Computed values

We ran WC on CaAuSb (P63mc) (+0.8% biaxial strain in the (10-10) plane) and found that its electronic density of states near the Fermi level (within about 0.2 eV) is 0.044 states/eV per atom, its strain energy E_s is 0.883 meV atom⁻¹ and its mean in-plane stress σ_∥ (positive = tensile) is 0.758 GPa.
When Cd2PTi6 (P-62m) is calculated with DFT-PBEsol, the electronic density of states near the Fermi level (within about 0.2 eV) is 1.433 states/eV per atom.
When Hf2FeN (P63/mmc) is calculated with hybrid DFT (HSE06), the electronic density of states near the Fermi level (within about 0.2 eV) is 0.262 states/eV per atom, the spin polarization near the Fermi level is 41.85 % and the maximum spin magnetic moment on a single atom is 2.307 μB.
When InRu2Ta (Fm-3m) (shear strain of +2.25% between the [110] and [001] directions) is calculated with DFT-PBEsol (remark: doubtful: the average over energy may be far from the value at the Fermi level itself, and can even change the other way), the electronic density of states near the Fermi level (within about 0.2 eV) is 0.149 states/eV per atom.
When Co4GeSi3V2 (Amm2) is calculated with DFT (r2SCAN), the electronic density of states near the Fermi level (within about 0.2 eV) is 0.744 states/eV per atom, the spin polarization near the Fermi level is 20.78 % and the maximum spin magnetic moment on a single atom is 2.106 μB.
When AgCuIn (I4/mmm) is calculated with SCAN, the electronic density of states near the Fermi level (within about 0.2 eV) is 0.388 states/eV per atom.
We ran DFT-PBEsol on Cu3Ni2Pt (Amm2) (shear strain of +2.25% between the [001] and [100] directions) and found that its electronic density of states near the Fermi level (within about 0.2 eV) is 0.709 states/eV per atom, its strain energy E_s is 0.795 meV atom⁻¹ and its τ_shear is 0.946 GPa.
We ran DFT (r2SCAN) on Al2Ni3PdTi2 (P3m1) (+1% [1-100] uniaxial strain) and found that its electronic density of states near the Fermi level (within about 0.2 eV) is 0.665 states/eV per atom, its strain energy E_s is 0.833 meV atom⁻¹ and its uniaxial stress σ (positive in tension) is 2.005 GPa.
We ran hybrid DFT (HSE06) on AlGaZr6 (P-6m2) and found that its electronic density of states near the Fermi level (within about 0.2 eV) is 0.586 states/eV per atom.
When Rh2Ni3 (Immm) is calculated with DFT (r2SCAN), the electronic density of states near the Fermi level (within about 0.2 eV) is 1.031 states/eV per atom, the spin polarization near the Fermi level is -61.27 % and the maximum spin magnetic moment on a single atom is 0.881 μB.
We ran DFT-PBEsol on Fe4Ga3Ge (P4/mmm) and found that its electronic density of states near the Fermi level (within about 0.2 eV) is 1.000 states/eV per atom, its spin polarization near the Fermi level is -53.34 %, its shear modulus (VRH average) is 93.88 GPa, its VRH-averaged elastic modulus E is 243.5 GPa, its stiffness matrix element C11 is 291.6 GPa and its stiffness matrix element C12 is 156.7 GPa.
We ran hybrid DFT (HSE06) on L21 AlCo2Fe and found that its electronic density of states near the Fermi level (within about 0.2 eV) is 0.182 states/eV per atom, its spin polarization near the Fermi level is 50.88 % and its maximum spin magnetic moment on a single atom is 3.153 μB. When CoFe0.5Al0.5 (Pm-3m) is measured, the ordered moment is 2.68 μB (film, 10 nm, for Fe, 300 K, XMCD sum rules).
We ran DFT (r2SCAN) on Co4Fe4NiPt (Amm2) (at a pressure of 10 GPa) and found that its electronic density of states near the Fermi level (within about 0.2 eV) is 0.691 states/eV per atom, its spin polarization near the Fermi level is -67.43 % and its maximum spin magnetic moment on a single atom is 2.914 μB.
When Bi2Hf3RuZr3 (P-62m) is calculated with DFT-PBEsol, the electronic density of states near the Fermi level (within about 0.2 eV) is 0.939 states/eV per atom.
We ran DFT (r2SCAN) on Ca3Ga3Ge2Pd (P-62m) and found that its electronic density of states near the Fermi level (within about 0.2 eV) is 0.302 states/eV per atom.
We ran hybrid DFT (HSE06) on Y2HfCu6 (P6/mmm) and found that its electronic density of states near the Fermi level (within about 0.2 eV) is 0.586 states/eV per atom.
When Ag3BiSe4 (I-42m) (ε_biax = -1.2% in the (001) plane) is calculated with vdW-DF-cx, the electronic density of states near the Fermi level (within about 0.2 eV) is 0.650 states/eV per atom, the strain energy E_s is 1.058 meV atom⁻¹ and the mean in-plane stress σ_∥ (positive = tensile) is -0.186 GPa.
We ran DFT (r2SCAN) on AuNiS2 (C2/c) and found that its electronic density of states near the Fermi level (within about 0.2 eV) is 0.496 states/eV per atom.
When B6Y (Pm-3m) (+2% [111] uniaxial strain) is calculated with DFT (r2SCAN), the electronic density of states near the Fermi level (within about 0.2 eV) is 0.117 states/eV per atom, the strain energy E_s is 1.289 meV atom⁻¹ and the uniaxial stress σ (positive in tension) is 2.044 GPa.
We ran OFR2 on B2BaO6Sc (R-3) and found that its electronic density of states near the Fermi level (within about 0.2 eV) is 0.555 states/eV per atom.
When AlAs2Hf5Zr (Amm2) is calculated with DFT (r2SCAN), the electronic density of states near the Fermi level (within about 0.2 eV) is 0.254 states/eV per atom.
We ran DFT-PBEsol on Au6La2Si (P-3m1) and found that its electronic density of states near the Fermi level (within about 0.2 eV) is 0.518 states/eV per atom, its shear modulus (VRH average) is 20.56 GPa, its VRH-averaged elastic modulus E is 58.13 GPa, its stiffness matrix element C11 is 130.6 GPa, its stiffness matrix element C12 is 89.72 GPa and its stiffness matrix element C13 is 109.1 GPa.
We ran MS-B86bl on hexagonal C40 Si2Ti (under biaxial strain of +2% in the (10-10) plane, other dimensions fixed) and found that its electronic density of states near the Fermi level (within about 0.2 eV) is 0.396 states/eV per atom.
When Ag5Mn (Cmmm) is calculated with AM05, the electronic density of states near the Fermi level (within about 0.2 eV) is 0.406 states/eV per atom, the spin polarization near the Fermi level is -28.98 % and the maximum spin magnetic moment on a single atom is 4.040 μB.
We ran DFT-PBEsol on CuNb (P4/nmm) and found that its electronic density of states near the Fermi level (within about 0.2 eV) is 0.961 states/eV per atom and its mean Fermi speed is 2.981 10⁵ m/s.
We ran GAM on RhNi7 (Fm-3m) and found that its electronic density of states near the Fermi level (within about 0.2 eV) is 1.720 states/eV per atom, its spin polarization near the Fermi level is -82.05 % and its maximum spin magnetic moment on a single atom is 0.868 μB.
When C3Cr2Ta4 (P3m1) is calculated with HISS+SOC, the electronic density of states near the Fermi level (within about 0.2 eV) is 0.282 states/eV per atom.
When Fe2MoPt3 (P4/mmm) (ε_biax = -1.6% in the (001) plane) is calculated with OFR2, the electronic density of states near the Fermi level (within about 0.2 eV) is 0.647 states/eV per atom, the spin polarization near the Fermi level is -9.88 % and the maximum spin magnetic moment on a single atom is 2.943 μB.
When GeHf3N (Cmcm) (ε_biax = +0.8% in the (100) plane) is calculated with DFT (r2SCAN), the electronic density of states near the Fermi level (within about 0.2 eV) is 0.371 states/eV per atom, the strain energy E_s is 1.611 meV atom⁻¹ and the mean in-plane stress σ_∥ (positive = tensile) is 2.205 GPa.
When YPd5Se (P4/mmm) (on the lattice of YPd5Te) is calculated with DFT-PBEsol, the electronic density of states near the Fermi level (within about 0.2 eV) is 0.485 states/eV per atom.
When Lu4S2SiSn (I-4m2) (fixed Y4SnSiS2 cell) is calculated with rev-vdW-DF2+U, the electronic density of states near the Fermi level (within about 0.2 eV) is 0.211 states/eV per atom.
When 1T-NbS2 (-1.2% [1-100] uniaxial strain) is calculated with OFR2, the electronic density of states near the Fermi level (within about 0.2 eV) is 0.597 states/eV per atom and the mean Fermi speed is 4.451 10⁵ m/s.